Calculated properties

compound & space group & system & theory & remark & calculated smallest direct gap [eV] & measured \\
\hline
tetragonal K$_2$CdSiSe$_4$ & I$\bar{4}$ & +1.5% uniaxial strain along [110], other dimensions held & WC & - & 1.880 & - \\
MgGeN2 & P3m1 & - & PBE0 & - & 2.155 & MgGeN2 (Pna21): band gap 4.28 eV (film, optical transmittance) \\
cubic SrPbTi$_2$O$_6$ & Fm$\bar{3}$m & on the lattice of SrCaTi2O6 & HSE06 & - & 3.497 & - \\
monoclinic BaSrTi$_2$O$_6$ & Pm & +2.4% biaxial strain in the (001) plane, other dimensions held & PBE & - & 2.620 & BaSrTi2O6 (alloy, Pm-3m): smallest direct gap 3.96 eV (film, optical transmittance) \\
monoclinic LuScTa$_2$O$_8$ & P2 & -2.25% biaxial strain in the (001) plane, other dimensions held & PBEsol & - & 4.224 & - \\
orthorhombic HfSiO$_4$ & Cmmm & -2.4% biaxial strain in the (100) plane & GW (G0W0 from PBE) & - & 3.564 & - \\
tetragonal TaNbO$_5$ & I4mm & - & HSE06@PBE & - & 3.146 & - \\
rhombohedral ordered RuGe$_{0.25}$Si$_{0.75}$ & R3 & +4.5% biaxial strain in the (11-20) plane & HSEsol & doubtful: the k-points may have missed a band edge, or a crossing of bands & 0.338 & - \\
monoclinic CdAlS$_2$Cl & P2/m & - & r2SCAN & - & 2.322 & - \\
tetragonal BaZnPF & P4/nmm & - & HSE03 & - & 1.064 & - \\
orthorhombic InAlPSb & Pmm2 & - & HSE06 & - & 0.746 & - \\
rhombohedral Ga$_4$Al$_3$P$_7$ & R3m & +1% biaxial strain in the (0001) plane & PBE & - & 1.559 & - \\
tetragonal ZrGeO$_4$ & I$\bar{4}$m2 & at 8 GPa & PBEsol & - & 3.731 & - \\
θ-Al2O3 & C2/m & -0.8% uniaxial strain along [010] & HSE06@PBE & - & 7.080 & unstrained Al2O3 (α, corundum, R-3c): band gap 8.75 eV \\
InGaSSe & Pm & - & PBE0@PBE & - & 2.098 & - \\
orthorhombic Zn$_7$S$_6$Se & Imm2 & -1.5% biaxial strain in the (001) plane & LDA & - & 2.013 & - \\
HfZrTi2S8 & P3m1 & +3% biaxial strain in the (0001) plane & PBE+D3(BJ) & doubtful: the gap is so narrow that the bands may be crossed or inverted & 0.121 & - \\
Ga2PAs & P3m1 & - & HSE06 & - & 1.547 & GaP0.5As0.5 (alloy, F-43m): smallest direct gap 2.04 eV (polycrystal, 1e+17 carriers per cm³, 300 K, electroreflectance) \\
brannerite-type ZnV$_2$O$_6$ & C2/m & - & B3LYP & - & 3.993 & smallest direct gap 2.6 eV (powder, diffuse reflectance) \\
orthorhombic ordered CdSe$_{0.6}$Te$_{0.4}$ & Imm2 & - & PBE0@PBE & - & 1.603 & CdSe0.6Te0.4 (hexagonal, P63mc): band gap 1.55 eV (film, optical absorption) \\
monoclinic In$_2$GaAlO$_6$ & Cm & +0.8% uniaxial strain along [010] & HSE06@PBE & - & 3.245 & - \\
zinc-blende ZnS & - & - & PBE & - & 2.011 & band gap 3.6 eV (sphalerite, at Γ) \\
MoTe$_2$ & - & isolated sheet, -2.4% biaxial strain in its plane & HSE06 & - & 1.800 & - \\
cubic ZrO$_2$ & - & - & GW (G0W0 from PBE) & - & 5.056 & ZrO2 (monoclinic, P21/c): smallest direct gap 5.3 eV (electron energy loss spectroscopy) \\
γ-MgH$_2$ & Pbcn & +2% biaxial strain in the (001) plane, other dimensions held & HSE06 & - & 4.809 & - \\
monoclinic ordered Mg$_{0.5}$Zn$_{0.5}$Cl$_2$ & C2/m & -0.8% biaxial strain in the (100) plane & HSE06@PBE & - & 6.035 & - \\
tetragonal ordered Ge$_{0.125}$Si$_{0.875}$ & I$\bar{4}$2m & -1% biaxial strain in the (001) plane & LDA & - & 0.629 & - \\
rhombohedral MoSTe & R3m & +1.2% biaxial strain in the (0001) plane & GW (G0W0 from PBEsol) & - & 1.713 & - \\
hexagonal InS & P6$_3$/mmc & - & HSE06 & - & 1.667 & InS (Pnnm): smallest direct gap 2.45 eV (single crystal, 290 K, electroreflectance) \\
monoclinic CdSnO$_3$ & C2/m & -3% biaxial strain in the (001) plane & r2SCAN & - & 1.113 & unstrained CdSnO3 (Pnma): optical gap 3.0 eV (at an unstated temperature) \\
orthorhombic tridymite (SiO$_2$) & C222$_1$ & - & PBE+D3(BJ) & - & 5.988 & SiO2 (P42/mnm): optical gap 8.75 eV (single crystal, 290 K, optical absorption threshold) \\
monoclinic GaAl$_5$Sb$_3$As$_3$ & Pm & +1.5% uniaxial strain along [001], other dimensions held & HSE06@PBE & - & 1.132 & - \\